Computed values

r²SCAN predicts that Cs2TlGdO4 (R-3m, No. 166) has a formation energy of -1.9 eV per atom.

LAK gives Si (P43212) a formation energy of 0.3 eV per atom.

HSE06+D3 predicts that Li2ZrI6 (R-3) has a formation energy of -1.2 eV per atom.

r2SCAN+rVV10 gives Na5AuBi2 (I4/mcm, No. 140) a formation energy of -0.3 eV per atom.

r²SCAN predicts that ZnVS2 (R-3m, No. 166) has a formation energy of -0.9 eV per atom.

r²SCAN predicts that Cu3SiTe3 (R-3, No. 148) has a formation energy of 0.1 eV per atom.

r2SCAN+rVV10 gives ordered TlIn0.5Al0.5Te2 (I-42m, No. 121) a formation energy of -0.5 eV per atom.

r²SCAN predicts that rhombohedral LaCoO3 has a formation energy of -2.5 eV per atom. Measurements on it find a formation enthalpy of -1232 kJ/mol, or -2.554 eV/atom (powder, 298.15 K, acid solution calorimetry).

r²SCAN gives Na4CuMn5O10 (C2/m, No. 12) a formation energy of -1.9 eV per atom.

r²SCAN gives CsRh2Sb2 (I4/mmm) a formation energy of -0.6 eV per atom.

r²SCAN gives Mg2Hf5O12 (P1) a formation energy of -3.6 eV per atom.

r²SCAN predicts that Ti3ZnGa2Al4 (Cmmm, No. 65) has a formation energy of -0.5 eV per atom.